We ran SevenNet-l3i5 (machine-learned potential) on PdBaGe₃ [I4mm, no. 107] (-2% [110] uniaxial strain) and found that its volume is 22.4 Å³/atom.

When MgMo2O4 [Fd-3m] is calculated with r2SCAN meta-GGA, the lattice parameter a is 8.523 Å, the theoretical density is 6.013 g/cm³, the mean nearest-neighbour distance is 1.942 Å, the min. Mo–1NN distance is 2.115 Å and the maximum first-shell Mo–neighbour separation r_max is 2.115 Å.

We ran r²SCAN+rVV10 on SnGe3Se3Te [Pm] (-0.8% biaxial strain in the (001) plane) and found that its calculated direct band gap is 0.802 eV.

We ran r2SCAN meta-GGA on MnRbSe₂ [I4̄m2, no. 119] and found that its density of states N(E) averaged over approximately EF ± 0.2 eV is 0.429 states/eV per atom, its ⟨vF⟩ is 3.297 10⁵ m/s, its spin polarisation of the electronic states near the Fermi level is 100 % and its maximum spin magnetic moment on a single atom is 4.075 μ_B.

We ran DFT (PBEsol) on BaAu2PbTe4 [I222] (remark: doubtful: it relaxed to a cell whose proportions differ from the given one's by over 8%) and found that its calculated Eg is 0.00 eV.

When BaSi2 [P4332] (+2% biaxial strain in the (111) plane) is calculated with DFT (PBEsol) (remark: without LO-TO splitting), the ω_max(Γ) is 359 cm^-1. Measurements on BaSi2 (orthorhombic, Pnma) find a highest zone-centre phonon of 486 cm⁻¹ (film, Raman microscopy).

When Y₃MgN [Pmmm, no. 47] is calculated with DFT-LDA, the density of states N(E) averaged over approximately EF ± 0.2 eV is 0.754 states/eV per atom.

When cubic double perovskite TaBiBa₂O₆ is calculated with HSE06+BSE, the index of refraction n at a wavelength of 589 nm accounting for electron-hole attraction is 2.387.

When TiAl3-type InPd₃ is calculated with vdW-DF-cx, the volume is 15.8 Å³/atom.

When SnHf₄PN₂ [P6̄m2, no. 187] is calculated with r2SCAN meta-GGA, the theoretical density is 11.84 g/cm³, the mean nearest-neighbour distance is 2.406 Å, the lattice parameter a is 3.324 Å, the cell length c is 13.07 Å and the avg. NN distance at the Hf site (3 neighbors) is 2.273 Å.

We ran DFT-LDA on WTi2S5Te [P3m1] (on the lattice of WMo2S5Te) and found that its magnetic moment per atom is 0.04 μ_B/atom.

We ran DFT (PBEsol) on LaTaO4 [I41/a] (+2.4% biaxial strain in the (001) plane) and found that its calculated Eg is 4.49 eV.

When Cd6SeTe5 [P-4m2] is calculated with HSE06 hybrid DFT, the electron effective mass m* is 0.10 m_e.

When Sn₂LaLiO₆ [R3, no. 146] is calculated with N12, the ⟨ε∞⟩ is 4.421, the mean long-wavelength refractive index is 2.103 and the linear birefringence (e-ray index minus o-ray index) is -0.037.

When AuNaK₂O [P4/mmm, no. 123] is calculated with DFT (PBEsol), the direction-averaged hole mass mh (harmonic mean) is 1.478 m_e, the Voigt–Reuss–Hill shear modulus is 14.66 GPa, the Hill-averaged Young's modulus is 36.63 GPa, the C11 is 49.53 GPa and the C12 is 6.99 GPa.

We ran PET-OMat-S (machine-learned potential) on Hf2ZrSiO8 [I-42m] and found that its volume is 10.8 Å³/atom.